Computed values

| Formula | Space group | System | Method | Remark | Result | experimental value |
|---|---|---|---|---|---|---|
| AlW5N6 | P3m1 | - | GGA-PBEsol | - | electronic density of states near the Fermi level (within about 0.4 eV) 0.559 states/eV per atom; polycrystalline shear modulus in the Voigt-Reuss-Hill approximation 80.38 GPa; aggregate Young's modulus Y (VRH) 221.1 GPa; C11 369.6 GPa; C12 221.8 GPa; C13 228.9 GPa | - |
| ZrBi2Li2O4Se2 | I4/mmm | - | r²SCAN+D3(BJ) | - | volumetric mass density 7.344 g/cc; average nearest-neighbor distance 2.347 Å; lattice parameter a 3.791 Å; cell parameter along the c axis 23.44 Å; mean distance between the lithium site and the 8 closest atoms 2.578 Å | - |
| C10H10Cl4N2Pt | C2/m | under 6 GPa | r²SCAN+rVV10 | - | mean atomic volume 9.6 Å^3/atom | C10H10Cl4N2Pt (C2/m) at ambient pressure: volume 11.74 Å³/atom (173 K, diffraction) |
| NiNa3O2 | P4_2/mnm | alternating spin-up and spin-down (001) planes | HSE | - | magnetic moment per atom 0.00 μB per atom | - |
| Sb2SeS2 | - | isolated sheet, in-plane strain: +3%, biaxial | GGA-PBEsol | - | effective mass of electrons 0.22 m0 | - |
| CdZnK6H10 | I-42m | -1% (001) biaxial strain | HSE06@PBE | - | calculated energy gap 4.68 eV | - |
| Ag3AsO4 | R3c | +0.5% uniaxial strain along [11-20] | GW (G₀W₀@HSE06) | - | calculated direct band gap 1.954 eV | unstrained Ag3AsO4 (P-43n): band gap 1.6 eV (powder) |
| Pb4Ir3 | R-3m | - | MACE-MPA-0 (machine-learned potential) | - | formation enthalpy 0.22 eV/atom | - |
| CdTiO3 | Pmc21 | - | MACE-MPA-0 (machine-learned potential) | - | mean atomic volume 11.4 Å^3/atom | CdTiO3 (Pna21): volume 11.03 Å³/atom (diffraction) |
| Pb2SrSb2 | R-3m | - | MACE-MPA-0 (machine-learned potential) | - | mean atomic volume 36.9 Å^3/atom | - |
| AuCs4I2Cl | P-1 | in the Rb4AuI2Cl lattice | GGA-PBEsol | doubtful | harmonic mean of the directional hole effective masses 1.378 m0 | - |
| FeV | Imma | - | DFT-LDA | doubtful | mean atomic volume 11.0 Å^3/atom | FeV (Pm-3m): volume 12.32 Å³/atom (diffraction) |
| Cr2B | Fddd | +1.2% (001) biaxial strain | r²SCAN | - | longest B–neighbour distance in the first coordination sphere 2.209 Å; strain component in the direction normal to (001) -0.638 % | - |
| CBrF3 | Cmc2_1 | - | HSE06+D3 | - | volumetric mass density 2.640 g/cc; average nearest-neighbor distance 1.449 Å; lattice parameter a 7.598 Å; length of lattice vector b 10.21 Å; cell parameter along the c axis 4.832 Å; average distance from the Br site to the atoms in its nearest-neighbour shell 1.917 Å | - |
| CdNaRbTe2 | P2/c | - | MACE-MPA-0 (machine-learned potential) | - | mean atomic volume 38.6 Å^3/atom | - |
| Sc4GeAsTe2 | P2/m | - | GGA-PBEsol | - | wavenumber of the lowest-lying optical phonon at the Brillouin zone centre (negative if imaginary) 80.02 cm⁻¹ | - |